WC run on MgAg2MnO4 (space group P2/m) finished: calculated largest gap near E_F = 0.394 eV, calculated HOMO-LUMO gap = 0.394 eV
GGA-PBEsol run on rhombohedral ScCuO₂, As_Cu, substitution level 1/7 finished: calculated largest gap near E_F = 1.183 eV, calculated HOMO-LUMO gap = 0.000 eV; vs measured: undoped ScCuO2 (3-layer polytype, R-3m): optical gap = 3.88 eV (powder, UV-vis absorption spectra)
HISS run on In2Ga2P3As (space group P1) finished: calculated largest gap near E_F = 1.605 eV, calculated HOMO-LUMO gap = 1.605 eV
r²SCAN run on SiC₂N₄ (space group Pn3̄m, no. 224) finished: calculated largest gap near E_F = 4.821 eV, calculated HOMO-LUMO gap = 4.821 eV
PBEsol+SOC run on Ta₂Ru₃Si₂ (space group R3m, no. 160) finished: calculated largest gap near E_F = 0.234 eV, calculated HOMO-LUMO gap = 0.234 eV
HSE run on Sn3Si3N8 (space group C2) finished: calculated largest gap near E_F = 2.786 eV, calculated HOMO-LUMO gap = 2.786 eV
HSE run on MgC₂ (magnesium acetylide) (space group P4₂/mnm, no. 136), S_Mg, substitution level 1/16 finished: calculated largest gap near E_F = 2.804 eV, calculated HOMO-LUMO gap = 2.804 eV
r²SCAN run on 4H-silicon carbide, As_C (site 2 of 2), As doping level: 6.25% finished: calculated largest gap near E_F = 0.463 eV, calculated HOMO-LUMO gap = 0.000 eV; vs measured: undoped SiC (4H, P63mc): band gap = 3.23 eV (300 K)
HISS run on HfSeH₂ (space group R3m, no. 160), Sb_Se, substitution level 1/16 finished: calculated largest gap near E_F = 1.260 eV, calculated HOMO-LUMO gap = 0.000 eV
DD-r2SCANH run on ordered InP₀.₅As₀.₅ (space group Pmn2₁, no. 31) finished: calculated largest gap near E_F = 0.834 eV, calculated HOMO-LUMO gap = 0.834 eV
DD-r2SCANH run on CaTiF6 (space group C2/m), Lu substituting for Ca, 1 in 4 (remark: doubtful: the k-mesh, or the interpolation on it, may be too coarse) finished: calculated largest gap near E_F = 6.927 eV, calculated HOMO-LUMO gap = 0.000 eV
MS-B86bl run on wolframite indium tantalate finished: calculated largest gap near E_F = 3.974 eV, calculated HOMO-LUMO gap = 3.974 eV
DD-r2SCANH run on SnS₂ (tin(IV) sulfide) (space group I4̄2d, no. 122), Al_Sn, substitution level 1/10 (remark: doubtful: the k-mesh, or the interpolation on it, may be too coarse) finished: calculated largest gap near E_F = 2.775 eV, maximum spin magnetic moment on a single atom = 0.058 Bohr magnetons; vs measured: SnS2 (P-3m1): band gap = 2.22 eV (single crystal, n-type, grown by chlorine vapor transport)
HISS run on cubic spinel zinc gallate, Ge_Zn, substitution level 1/4 finished: calculated largest gap near E_F = 2.375 eV, calculated HOMO-LUMO gap = 2.263 eV
HSE run on ScCuSe₂ (space group P3m1, no. 156), Pb_Cu, substitution level 1/9 finished: calculated largest gap near E_F = 1.674 eV, calculated HOMO-LUMO gap = 0.000 eV
HSE03 run on GeCu2O4 (space group C2/c), Zn substituting for Ge, 1 in 4 (remark: doubtful) finished: calculated largest gap near E_F = 1.249 eV
r2SCAN+rVV10 run on Be₂H₄BNO₃F₂ (space group R3, no. 146), Si_B, substitution level 1/4 (remark: doubtful) finished: calculated largest gap near E_F = 2.682 eV; vs measured: undoped Be2H4BNO3F2 (R32): optical gap = 8.12 eV (UV absorption edge)
TPSSh run on Ag₃PS₄ (silver tetrathiophosphate) (space group Pmn2₁, no. 31), Bi_Ag (site 1 of 2), substitution level 1/12 finished: calculated largest gap near E_F = 1.932 eV, calculated HOMO-LUMO gap = 1.932 eV; vs measured: undoped Ag3PS4 (Pmn21): band gap = 2.43 eV (powder, diffuse reflectance)
GGA-PBEsol run on Sn₃GeO₅ (space group P2₁, no. 4), V_Sn[0] (site 3 of 3), 36 atoms per supercell (remark: doubtful: the cell isn't fully relaxed) finished: calculated largest gap near E_F = 1.176 eV, calculated HOMO-LUMO gap = 1.176 eV
HSEsol run on Zn₇S₄Se₃ (space group R3m, no. 160), P_S (site 1 of 4), P doping level: 25% (remark: doubtful: the moment doesn't fit the electron count, so bands are partly filled on this k-mesh) finished: calculated largest gap near E_F = 1.243 eV, calculated HOMO-LUMO gap = 0.000 eV, cell spin magnetic moment = 0.556 Bohr magnetons, maximum spin magnetic moment on a single atom = 0.309 Bohr magnetons
HSE run on ordered Mg₀.₅Hg₀.₅I (space group P6₃/mmc, no. 194), V_Hg[0], 32 atoms per supercell finished: calculated largest gap near E_F = 3.531 eV, calculated HOMO-LUMO gap = 3.531 eV
HSE run on chalcopyrite cadmium germanium phosphide (space group I4̄2d, no. 122), Te_P, substitution level 1/16 finished: calculated largest gap near E_F = 1.335 eV, calculated HOMO-LUMO gap = 0.000 eV; vs measured: undoped CdGeP2 (I-42d): band gap = 1.8 eV (0 K)
revPBE0 run on Cu2B2S3Se (space group C2), Te substituting for S (site 2 of 2), 1 in 12 finished: calculated largest gap near E_F = 3.177 eV, calculated HOMO-LUMO gap = 3.177 eV
HSE run on chalcopyrite copper aluminum sulfide, Sb_Al, substitution level 1/8 finished: calculated largest gap near E_F = 1.875 eV, calculated HOMO-LUMO gap = 1.875 eV; vs measured: undoped CuAlS2 (chalcopyrite, I-42d): band gap = 3.49 eV (direct)